AlB2 (space group P6/mmm), [11-20] axis strained by +2.4%, remaining dimensions unchanged by PBEsol → calculated electronic band gap 0.00 eV
GaSrAs (space group P3m1), fixed SrGaSb cell by PBEsol → calculated electronic band gap 0.40 eV
Sn2VNb5 (space group P-4m2) by HSE06 → calculated electronic band gap 0.00 eV
GaCo4Y (space group F-43m), -2% strain applied along the [001] axis by AM05 → calculated electronic band gap 0.00 eV
2H-MoTe2 (space group P6_3/mmc) by mBEEF → calculated electronic band gap 0.93 eV [observed: band gap 0.88 eV (2H, 300 K, infrared measurement at ambient conditions)]
InB4NAs4 (space group R3m) by HSE06 → calculated electronic band gap 1.00 eV
GeSiO4 (space group Cmmm), -0.8% (010) biaxial strain by HSE06 → calculated electronic band gap 5.48 eV
Y2S2Se (space group Immm), on the lattice of Sc2S2Se by HSE06 → calculated electronic band gap 1.91 eV
GaSb3Se3Te3 (space group Pm), on the lattice of InSb3Se3Te3 by PBE0 → calculated electronic band gap 1.22 eV
ZnZr2 (space group I4/mmm) by HSE06 → calculated electronic band gap 0.00 eV
RuAgYbSi2 (space group F222) by TPSS (remark: 4f levels left out) → calculated electronic band gap 0.00 eV
RbMg4SbBi2 (space group P4/mmm) by HISS → calculated electronic band gap 1.44 eV
BiRbSTe (space group R3m) by HSE06 → calculated electronic band gap 1.94 eV
RhCa2N2 (space group I4/mmm) by PBEsol → calculated electronic band gap 0.00 eV
CdLiSeI (space group R3m) by HSE06 → calculated electronic band gap 2.32 eV
Al5ScN6 (space group P3m1) by HSE06 → calculated electronic band gap 4.32 eV